First-principles data

formula & symmetry & case & measured & method & remark & V/N [A^3/atom] \\
\hline
Zn$_2$As$_3$I & C2/c & uniaxially strained by -1.5% along [010] & - & PET-OMat-S (machine-learned potential) & - & 24 \\
NbVO$_5$ & Pmn2$_1$ & uniaxially strained by -1% along [010] & - & r2SCAN & - & 13 \\
VAl$_2$ & I4/mmm & - & - & PBE & not the ground state & 15 \\
NbSbO$_5$ & Cc & - & - & PBE & - & 12 \\
ordered Ge$_{0.75}$Si$_{0.25}$ & C2/m & biaxially strained by -3% in the (001) plane & - & PBE & - & 22 \\
α-calcium fluoride & - & biaxially strained by -1% in the (111) plane & unstrained CaF2 (Fm-3m): volume = 13.50 Å³/atom (100 K, diffraction) & r2SCAN & - & 13 \\
cubic BAs & F-43m & - & volume = 13.63 Å³/atom (diffraction) & PBE & - & 14 \\
W$_3$Ge$_2$Si$_4$ & Cm & biaxially strained by +0.75% in the (001) plane & - & PET-OMat-S (machine-learned potential) & - & 14 \\
SnSi$_3$CGe$_3$ & Cm & - & - & PBE & - & 20 \\
BaCoO$_2$ & P3$_1$21 & - & volume = 16.62 Å³/atom (diffraction) & PBE+U & - & 17 \\
Na2O & Fm-3m & - & volume = 14.25 Å³/atom (diffraction) & r2SCAN & - & 14 \\
hcp cobalt & P6$_3$/mmc & pressurized to 5 GPa & Co (P63/mmc) at ambient pressure: volume = 11.08 Å³/atom (diffraction) & PBEsol & - & 10 \\
RbCaNi$_4$As$_4$ & P4/mmm & - & - & PBE & - & 19 \\
SrPbGe$_2$O$_6$ & P4/mmm & - & - & r2SCAN & - & 11 \\
Hf1 Nb1 O4 & P-4m2 & uniaxial strain ∥ [100]: +0.75% & - & PBEsol & - & 11 \\
zinc-blende AlP & F-43m & - & - & MACE-MPA-0 (machine-learned potential) & - & 21 \\
SnCdSTe & Pmn2$_1$ & - & - & rev-vdW-DF2 & - & 31 \\
Cs2Sn2Cl3I3 & P-4m2 & - & - & PBEsol & - & 41 \\
Fe$_2$PdMn & P3m1 & biaxially strained by +1% in the (0001) plane & - & PBEsol & not the ground state; doubtful & 12 \\
In2GaAlN4 & P3m1 & P3m1 order with 10% unlike pairs & - & GFN1-xTB (tight binding) & - & 15 \\
Fe$_3$Co$_2$Ni & P-3m1 & - & - & PBE & - & 12 \\
Rb2Co3S4 & Fmmm & - & - & PBEsol & - & 21 \\
one-dimensional long-period superstructure PdCu$_3$ & P4/mmm & - & PdCu3 (P4mm): volume = 12.61 Å³/atom (diffraction) & PET-MAD-S 1.6 (machine-learned potential) & - & 12 \\
HfZrCN & Pm & - & - & PET-OMat-S (machine-learned potential) & - & 12 \\
α-cristobalite SiO2 & P41212 & -2% uniaxial strain along [110] & unstrained SiO2 (P41212): volume = 14.35 Å³/atom (diffraction) & PET-OMat-S (machine-learned potential) & - & 15 \\
LaAu & Cmcm & biaxially strained by +0.5% in the (001) plane & - & PBEsol & - & 27 \\
Pb$_3$SnS$_2$Se$_2$ & Pmmm & - & - & r2SCAN & - & 28 \\
TaVMoO8 & Cm & at 7.5 GPa & - & MACE-MPA-0 (machine-learned potential) & - & 13 \\
SrSn2As2 & R-3m & -0.8% biaxial strain in the (0001) plane & unstrained SrSn2As2 (R-3m): volume = 27.27 Å³/atom (diffraction) & PBEsol & - & 27 \\
1T-platinum diselenide & - & - & volume = 20.18 Å³/atom (diffraction) & LDA & doubtful: it relaxed to a cell whose proportions differ from the given one's by over 8% & 20 \\
B2 ruthenium aluminide & Pm-3m & biaxially strained by +1% in the (111) plane & unstrained RuAl (Pm-3m): volume = 13.39 Å³/atom (diffraction) & PBEsol & - & 13 \\
TiW$_3$ & C2/m & uniaxially strained by -1% along [010] & - & PET-OMat-S (machine-learned potential) & - & 16 \\